Calculated properties

| Crystal | Symmetry | System | Theory | Remark | Result | lab value |
|---|---|---|---|---|---|---|
| Ag₃Au₃Sn₂ | Pmn2₁, No. 31 | 2:2 superlattice | PET-MAD-S 1.6 (machine-learned potential) | - | formation energy 0.02 eV/atom | - |
| Co₃Pt | Pmmn, No. 59 | - | PBEsol | - | magnetic moment 1.38 μB/atom | - |
| ordered EuZn₂Si₁.₅Ge₀.₅ | Amm2, No. 38 | - | MACE-MPA-0 (machine-learned potential) | - | volume 18.8 Å³/atom | - |
| FeGe₂Ni | P6/mmm, No. 191 | 2:2 superlattice | PBEsol | - | density of states within about 0.4 eV of the Fermi level 0.666 states/eV per atom; spin polarisation near the Fermi level -34.43 %; largest spin moment on one atom 1.340 μB | - |
| Hf4RuRh3 | Amm2 | - | MS0 | doubtful: it includes the strain energy of another functional's geometry | formation energy -0.92 eV/atom | - |
| Cs₂NiRhS₄ | P2/c, No. 13 | 2:2 superlattice | r2SCAN | - | formation energy -0.76 eV/atom | - |
| GeIrP | Pmn2₁, No. 31 | - | PBEsol | - | shear modulus (Hill average) 116.1 GPa; Young's modulus (Hill average) 288.6 GPa; Poisson's ratio (Hill average) 0.243; longitudinal speed of sound in a polycrystal 5.729 km/s; transverse speed of sound in a polycrystal 3.337 km/s; elastic Debye temperature 440.1 K | - |
| InNd₂Tl | P4/mmm, No. 123 | - | PBEsol+U | - | magnetic moment 2.10 μB/atom | - |
| FeMnNi₄Pt₂ | P4̄m2, No. 115 | 1:1 superlattice | PBEsol | - | volume 12.0 Å³/atom | - |
| LiNbPbRu | F4̄3m, No. 216 | - | r2SCAN | - | hole mass (harmonic mean over directions) 0.600 m_e | - |
| Pt₂Rh | I4/mmm, No. 139 | - | PET-OMat-S (machine-learned potential) | - | formation energy -0.02 eV/atom | - |
| GeNb₅RuSi | Pmm2, No. 25 | 1:1 superlattice | N12-SX | - | calculated band gap 0.00 eV | - |
| AISe | R3̄m, No. 166 | - | PET-OMat-S (machine-learned potential) | - | volume 23.0 Å³/atom | AgInSe2 (I-42d): volume 27.00 Å³/atom (diffraction) |
| SSeTi | Imma, No. 74 | 1:1 superlattice | WC | - | density of states within about 0.4 eV of the Fermi level 0.290 states/eV per atom | - |
| SrNiRuSiGe | P-4m2 | 2 + 2 superlattice | r2SCAN | doubtful: the k-mesh, or the interpolation on it, may be too coarse | density of states within about 0.4 eV of the Fermi level 0.427 states/eV per atom | - |
| BiIn₂O₆Y | P3̄m1, No. 164 | 1:1 superlattice | r2SCAN | - | electron effective mass 0.46 m_e | - |
| Hf₂IrPdSi₂ | P2₁/c, No. 14 | 2:2 superlattice | HISS | - | volume 15.7 Å³/atom | - |
| ordered In₀.₅Ga₀.₅As | P3m1, No. 156 | 2:2 superlattice | MACE-MPA-0+D3(BJ) (machine-learned potential) | - | elastic Debye temperature 242.6 K | - |
| Mg4ZnHgAs4 | P3m1 | 2 + 2 superlattice | PBEsol | - | formation energy -0.40 eV/atom | - |
| ordered ScHf₀.₅Zr₀.₅N₂ | P4/mmm, No. 123 | 1:1 superlattice | PBEsol | - | density of states within about 0.4 eV of the Fermi level 0.217 states/eV per atom | - |
| InGaSSe2 | - | sheet | LDA | doubtful | ionization potential 5.02 eV | - |
| AlMo₄N₂Ru | P6̄m2, No. 187 | 2:2 superlattice | rMS-RPBEl | doubtful: it includes the strain energy of another functional's geometry | formation energy -0.12 eV/atom | - |
| CrHfN₂ | I4₁/amd, No. 141 | - | HSE06 | - | magnetic moment 0.71 μB/atom | - |
| AuSn4Sb | R-3m | - | HSE06 | - | density of states within about 0.4 eV of the Fermi level 0.391 states/eV per atom | - |
| CrMnO₄ | Cmcm, No. 63 | - | PBEsol | not the ground state | magnetic moment 0.82 μB/atom | Mn0.5Cr0.5O2 (alloy, orthorhombically distorted rutile, CaCl2 type, Pnnm): saturation moment per atom 0.107 μB |
| Cu₃MnNi₂Pd₂ | P4mm, No. 99 | 1:1 superlattice | LDA | - | formation energy -0.02 eV/atom | - |
| Co₂CuPdPtSi | Pmm2, No. 25 | 1:1 superlattice | BEEF-vdW | - | calculated band gap 0.00 eV | - |
| AgFePd₂ | P4/mmm, No. 123 | - | EAM (force field) | - | volume 14.5 Å³/atom | - |
| GaNiZn | P4₂/mmc, No. 131 | - | PBEsol | - | volume 14.6 Å³/atom | - |
| CoNi3S4 | P-43m | - | PBEsol | - | magnetic moment 0.17 μB/atom | - |
| MgPb₂Se₄Sn | C2/m, No. 12 | - | HSE06 | - | formation energy -0.73 eV/atom | - |
| CrGeO2 | R-3m | - | PET-OMat-S (machine-learned potential) | - | elastic constant C44 37.39 GPa; highest zone-centre vibration of the computed cell 591.8 cm⁻¹; Poisson's ratio (Hill average) 0.297; longitudinal speed of sound in a polycrystal 6.424 km/s; transverse speed of sound in a polycrystal 3.454 km/s; elastic Debye temperature 494.8 K | - |